DFT results

Mg5Hg2Ga (I4/mcm), (321) surface by r²SCAN → surface energy per unit area 0.71 J m⁻²
Ag4Li5Sb3 (P3m1), (0001) face by r²SCAN → surface energy per unit area 0.45 J m⁻²
Cu4MgLi7Ge3Si (P-43m) by r2SCAN+rVV10 → width of the transparency window above the lowest plasmon 0.54 eV, hyperbolic window width ΔE 0.00 eV, chroma C* 57, lightness index L* 47, a* 51, CIE b* -25
TiSc2N3 (P-3m1) by r²SCAN → bulk elastic modulus 240 GPa
ZnIn2As2Br2 (Pmn21) by r²SCAN → heat of formation -0.57 eV per atom
Ag4Cd4Ga3AlTe6Se6 (P1) by Meep, on r2SCAN with the gap of HSE06 → extinction ratio of the wire-grid polariser at a wavelength of 248 nm 57.7 dB
WNaK2F6 (Fm-3m) by r2SCAN+U → shear modulus μ 20 GPa, Young's modulus 54 GPa
FeMn10Ge9N20 (I-4) by r²SCAN → bulk elastic modulus 165 GPa
Co2ZnO4 (P4122) by r2SCAN, quasi-harmonic to first order → α_V/3 at 300 K (r2SCAN) 6.4 ppm/K, mean α_L (r²SCAN, 300–1000 K) 8.1 ppm/K, Grüneisen γ (300 K, r²SCAN) 1.23, thermal pressure coefficient αK_T at 300 K calculated with r²SCAN 3.94 MPa/K
Pd2ScGe (Fm-3m) by PBEsol → average volume per atom 15.7 Å³/atom
calcite-type TiBO3 by r²SCAN → r2SCAN full-QHA average linear CTE at 300 K 5.8 ppm/K, percentage of the positive CTE contribution offset by negative-Grüneisen modes at 300 K (r2SCAN) 1 %
InNaO2 (R-3m) by r2SCAN+rVV10 → crystal density 5.78 g cm⁻³, formation energy ΔE_cp relative to the most competing phases -183 meV/atom, E_coh per atom 4.29 eV per atom
AuZnCuSiTe4 (I-4), temperature: 300 by r²SCAN → κ_L,c(300 K) from DFT (r2SCAN) + phonon BTE 0.84 W/(m K)
Ge2SeS (P21/m) by r2SCAN+D4 → net spin moment 0.00 μB per atom
TaHg4Bi2F12 (P1) by r²SCAN → heat of formation -2.33 eV per atom
tetragonal TlSe by HSE06 → computed E_g^dir 1.08 eV, bandgap calculated with spin–orbit coupling (SOC) 0.44 eV; vs expt.: smallest direct gap = 1.05 eV (along c, polarised optical measurement), band gap = 0.74 eV (298 K)
IrRhSe3 (R-3), wavelength: 980, thickness: 1500, diameter: 20, bias: 2, gap: HSE06, bands: hse06, electron mobility: 90, hole mobility: 480 by a photodiode's simulation (drift-diffusion from r2SCAN+rVV10 and HSE06, with an input set by hand) (remark: with an input set by hand) → bandwidth (BW) as a photodiode 12.52 GHz, photodiode quantum efficiency (QE) at 980 nm 100 %, bandwidth × quantum efficiency 12.50 GHz, saturation photocurrent per unit area 1540.2 A/cm²
Zn2Ru3NiTa2 (Pn-3m) by r²SCAN → heat of formation -0.38 eV per atom
Lu5Mo2O12 (C2) by r2SCAN+U → net spin moment 0.05 μB per atom
MoWYO6 (P312) by r²SCAN → crystal density 6.70 g cm⁻³, formation energy ΔE_cp relative to the most competing phases 103 meV/atom, E_coh per atom 6.48 eV per atom
LaCaHOCl2 (P4/nmm) by HSE06 → computed electronic band gap 5.08 eV
LiLaMg2 (F-43m) by PBEsol with the coupling to phonons → γ 3.35 mJ/(mol K²)
WV5Si2 (P-4m2) by r2SCAN with the coupling to phonons → r2SCAN Sommerfeld coefficient 46.17 mJ/(mol K²)
CuNiP4 (P2/m) by r²SCAN → net spin moment 0.00 μB per atom
PtPdAg2S4 (C2/m) by HSE06 → computed electronic band gap 1.24 eV
K3LuAs2O8 (P-3m1) by r2SCAN+rVV10 → computed electronic band gap 4.62 eV
HfBeN2 (P3m1) by r²SCAN → computed E_g^dir 3.14 eV
Sn2In4ZnCdAs8 (P-4), (001) face, another cut by r2SCAN+rVV10 → surface energy per unit area 0.93 J m⁻²
Al2Ag6GeO6 (P-31m) by r²SCAN → heat of formation -1.52 eV per atom
WHg2O4 (C2/c) by HSEsol → computed electronic band gap 3.01 eV
CoMgSrH6 (P4/nmm) by r²SCAN (remark: the magnetic order is undecided) → maximum magnetic moment on an individual atom 0.38 μB, saturation magnetisation μ_0M_s 0.00 T, magnitude of the spin polarisation P at the Fermi energy 0.00 %, energy of the lowest non-ferromagnetic order relative to the ferromagnetic state -7 meV per magnetic atom
Sn2ZrO6 (Cmmm), (010) face by r²SCAN → surface energy per unit area 1.32 J m⁻²